DFT-HSE06 gives tetragonal YSc₂InN₄ [No. 139] a calculated smallest direct gap of 1.775 eV. DFT-r2SCAN gives rhombohedral Cd₂Sn₂ZnSe₅ [No. 160] a hole mass (harmonic mean over directions) of 0.847 m_e. DFT-r2SCAN predicts that hexagonal Zr₃C₂Si [No. 194] has a resistivity from phonons at 300 K (in the basal plane) of 28.80 μΩ cm, a resistivity from phonons at 300 K (along c) of 34.19 μΩ cm, an electron-phonon coupling constant λ of 0.560 and an electrons' mean free path at 300 K of 5.944 nm. revPBE0 predicts that InGa2AlP4 [I-4] (remark: doubtful: it includes the strain energy of another functional's geometry) has an energy of mixing from In3AlP4 and Ga3AlP4 in the I-42m structure of 9.439 meV/atom. DFT-r2SCAN predicts that trigonal InAlWO₆ [No. 163] has a lattice constant a of 4.982 Å, a lattice constant c of 9.186 Å, a density of 7.091 g/cm³ and a mean distance to the nearest neighbour of 1.932 Å. DFT (LDA) gives triclinic CsSnGaF₆ [No. 1] (remark: doubtful) a hole mass (harmonic mean over directions) of 2.261 m_e. DFT-r2SCAN gives YRhPdZn [F-43m] a density of states within about 0.2 eV of the Fermi level of 0.505 states/eV per atom and a mean Fermi velocity of 4.413 10⁵ m/s. DFT-HSE06 gives beta-cristobalite SiO2 [I-42d] (-2% uniaxial strain along [110]) a calculated smallest direct gap of 7.753 eV. Experimentally, unstrained SiO2 (P42/mnm) has an optical gap of 8.75 eV (single crystal, 290 K, optical absorption threshold). SevenNet-0 (machine-learned potential) predicts that Nb3Mo3Ge2Si [P-62m] has a lowest optical phonon at the zone centre (negative if imaginary) of 61.55 cm⁻¹. DFT-HSE06 gives orthorhombic Sc₂Al₂AsS₃ [No. 44] a density of states within about 0.4 eV of the Fermi level of 0.425 states/eV per atom, a highest zone-centre vibration of the computed cell of 309.0 cm⁻¹ and an energy of mixing from Sc4AsS3 and Al4AsS3 in the I4/mmm structure of 95.99 meV/atom. TM predicts that orthorhombic Ta₂NbSi [No. 40] has a formation energy of -0.38 eV per atom. PET-OMAD-S (machine-learned potential) predicts that monoclinic BaP [No. 12] has a formation energy of -1.00 eV per atom.